First-principles data

Crystal & Symmetry & Case & experiment & Theory & Remark & Result \\
\hline
orthorhombic Ba3SnS4 & Pmm2, #25 & - & - & HSE06 hybrid DFT & - & calculated largest energy gap near the Fermi level 1.414 eV; calculated E_gap (HOMO-LUMO) 1.414 eV \\
orthorhombic BeZnS2 & Pna2_1, #33 & - & - & WC & - & calculated largest energy gap near the Fermi level 3.387 eV; calculated E_gap (HOMO-LUMO) 3.387 eV \\
LiAlSi2O6 & C222 & - & - & DD-r2SCANH & - & calculated largest energy gap near the Fermi level 9.564 eV; calculated E_gap (HOMO-LUMO) 9.564 eV \\
hexagonal ordered W0.5Mo0.5SSe & P-6m2, #187 & - & W0.5Mo0.5SSe (alloy, P63/mmc): optical gap 1.74 eV (nanostructure, UV-Vis absorbance) & HSE06 hybrid DFT & - & calculated largest energy gap near the Fermi level 0.781 eV; calculated E_gap (HOMO-LUMO) 0.781 eV \\
Ce3Pt3Bi4 & I-43d & Ge substituting for Bi, 1 in 16 & undoped Ce3Pt3Bi4 (I-43d): band gap 0.01 eV (roughly, a Kondo gap, at an unstated temperature) & HSE06 hybrid DFT & - & calculated largest energy gap near the Fermi level 0.563 eV; calculated E_gap (HOMO-LUMO) 0.000 eV \\
monoclinic KFeCr2O8 & C2/m, #12 & neutral Fe on the Cr site (Fe_Cr), 36-atom supercell & - & HISS & not the ground state & calculated largest energy gap near the Fermi level 3.431 eV; calculated E_gap (HOMO-LUMO) 3.431 eV; net spin magnetization integrated over the cell 17 μB; largest on-site spin moment 4.218 μB \\
stibnite Sb2S3 & Pnma, #62 & Sb-site Hf (Hf_Sb) (3-fold site), 1/16 substitution & undoped Sb2S3 (stibnite, Pnma): band gap 1.72 eV & r2SCAN+D3(BJ) & - & calculated largest energy gap near the Fermi level 1.171 eV; calculated E_gap (HOMO-LUMO) 0.000 eV \\
monoclinic Zn2Ta4SO11 & Pm, #6 & - & - & r2SCAN meta-GGA & - & calculated largest energy gap near the Fermi level 2.727 eV; calculated E_gap (HOMO-LUMO) 2.727 eV \\
ordered Hf0.25Zr0.75S2 & - & sheet & - & HSE06 hybrid DFT & - & calculated largest energy gap near the Fermi level 2.013 eV; calculated E_gap (HOMO-LUMO) 2.013 eV \\
rhombohedral Li8PtO6 & R-3, #148 & - & - & TPSSh & - & calculated largest energy gap near the Fermi level 3.494 eV; calculated E_gap (HOMO-LUMO) 3.494 eV \\
Ga3AlP2As2 & Amm2 & neutral As interstitial, 32-atom cell & - & RS-DDH & - & calculated largest energy gap near the Fermi level 0.738 eV; calculated E_gap (HOMO-LUMO) 0.409 eV; net spin magnetization integrated over the cell 1 μB; largest on-site spin moment 0.175 μB \\
trigonal ordered Hf0.8Ti0.2S2 & P-3m1, #164 & neutral S vacancy (V_S) (site 2 of 5), 45-atom supercell & - & HSE06+D3(BJ) & doubtful & calculated largest energy gap near the Fermi level 1.073 eV \\
ScZn3InO6 & R3m & - & - & HSE06 hybrid DFT & - & calculated largest energy gap near the Fermi level 3.043 eV; calculated E_gap (HOMO-LUMO) 3.043 eV \\
orthorhombic ordered PbS0.875Se0.125 & Cmmm, #65 & - & - & PBE0 & - & calculated largest energy gap near the Fermi level 1.265 eV; calculated E_gap (HOMO-LUMO) 1.265 eV \\
NaH3PNO3 & P63 & - & - & HISS & - & calculated largest energy gap near the Fermi level 8.077 eV; calculated E_gap (HOMO-LUMO) 8.077 eV \\
rhombohedral Mg2IrInO6 & R3, #146 & neutral In on the Ir site (In_Ir), 40-atom supercell & - & HSE06 hybrid DFT & not the ground state & calculated largest energy gap near the Fermi level 1.801 eV; calculated E_gap (HOMO-LUMO) 0.413 eV; net spin magnetization integrated over the cell 8 μB; largest on-site spin moment 1.249 μB \\
tetragonal CuInSiTe4 & I-4, #82 & In-site Pb (Pb_In), 1/5 substitution & - & HSE06 hybrid DFT & doubtful: a missing or small moment may come from starting with too little spin, or none & calculated largest energy gap near the Fermi level 1.285 eV; calculated E_gap (HOMO-LUMO) 0.000 eV \\
trigonal TiSnSSe3 & P3m1, #156 & - & - & CAM-B3LYP & - & calculated largest energy gap near the Fermi level 3.502 eV; calculated E_gap (HOMO-LUMO) 3.502 eV \\
double perovskite Pb2CoTeO6 & C2/m, #12 & neutral O vacancy (V_O) (site 2 of 2), 30-atom supercell & - & HSE06 hybrid DFT & - & calculated largest energy gap near the Fermi level 3.356 eV; calculated E_gap (HOMO-LUMO) 3.356 eV; net spin magnetization integrated over the cell 9 μB; largest on-site spin moment 2.680 μB \\
tetragonal InAl2As2Sb & I-4m2, #119 & As-site Ge (Ge_As), 1/10 substitution & - & GGA-PBEsol & - & calculated largest energy gap near the Fermi level 0.614 eV; calculated E_gap (HOMO-LUMO) 0.000 eV \\
LN-type ZnTiO3 & - & - & ZnTiO3 (R-3): band gap 3.1 eV & r2SCAN meta-GGA & - & calculated largest energy gap near the Fermi level 3.281 eV; calculated E_gap (HOMO-LUMO) 3.281 eV \\
monoclinic InVO4 & C2/m, #12 & - & - & DFT-LDA & - & calculated largest energy gap near the Fermi level 2.869 eV; calculated E_gap (HOMO-LUMO) 2.869 eV \\
tetragonal ordered BeS0.5Se0.5 & P-4m2, #115 & S-site As (As_S), dopant: As, 25% & - & HSE06 hybrid DFT & doubtful: the moment doesn't fit the electron count, so bands are partly filled on this k-mesh & calculated largest energy gap near the Fermi level 1.677 eV; calculated E_gap (HOMO-LUMO) 0.000 eV; net spin magnetization integrated over the cell 0.750 μB; largest on-site spin moment 0.210 μB \\
rhombohedral CdAl4P4Se & R3m, #160 & neutral P vacancy (V_P) (site 2 of 4), 40-atom supercell & - & HISS & doubtful & calculated largest energy gap near the Fermi level 0.990 eV; net spin magnetization integrated over the cell 0.500 μB; largest on-site spin moment 0.054 μB \\
tetragonal La2Cd2PSbO2 & P4mm, #99 & O-site S (S_O), 1/8 substitution & - & GGA-PBEsol & - & calculated largest energy gap near the Fermi level 0.644 eV; calculated E_gap (HOMO-LUMO) 0.644 eV \\
rhombohedral K2BaSnI6 & R3, #146 & K-site Cs (Cs_K) (site 1 of 2), 1/6 substitution & - & HSE06 hybrid DFT & - & calculated largest energy gap near the Fermi level 3.603 eV; calculated E_gap (HOMO-LUMO) 3.603 eV \\
monoclinic Ba2SiS4 & P2_1/m, #11 & Si-site Al (Al_Si), 1/4 substitution & - & DFT-LDA & - & calculated largest energy gap near the Fermi level 2.623 eV; calculated E_gap (HOMO-LUMO) 0.000 eV \\
orthorhombic ZnSiN2 & - & N-site Ge (Ge_N) (site 2 of 2), 1/16 substitution & - & HSE06 hybrid DFT & - & calculated largest energy gap near the Fermi level 1.485 eV; calculated E_gap (HOMO-LUMO) 0.999 eV; net spin magnetization integrated over the cell 1 μB; largest on-site spin moment 0.208 μB \\
Li2TaO3 & Fddd & - & - & HSE06 hybrid DFT & - & calculated largest energy gap near the Fermi level 2.767 eV; calculated E_gap (HOMO-LUMO) 1.593 eV \\
orthorhombic ordered AlP0.75As0.25 & Pmm2, #25 & Al-site Ga (Ga_Al) (next to 4 P), 1/16 substitution & - & HISS & - & calculated largest energy gap near the Fermi level 2.352 eV; calculated E_gap (HOMO-LUMO) 2.352 eV \\
monoclinic MgZn2O3 & Pm, #6 & Zn-site Cd (Cd_Zn) (site 4 of 4), 1/16 substitution & MgZn2O3 (alloy, P63mc): band gap 3.99 eV (film, optical transmission) & r2SCAN meta-GGA & - & calculated largest energy gap near the Fermi level 1.775 eV; calculated E_gap (HOMO-LUMO) 1.775 eV \\
Cd5Hg3Te8 & P-4 & In substituting for Cd (site 2 of 4), 1 in 10 & - & HSE06 hybrid DFT & - & calculated largest energy gap near the Fermi level 0.693 eV; calculated E_gap (HOMO-LUMO) 0.000 eV \\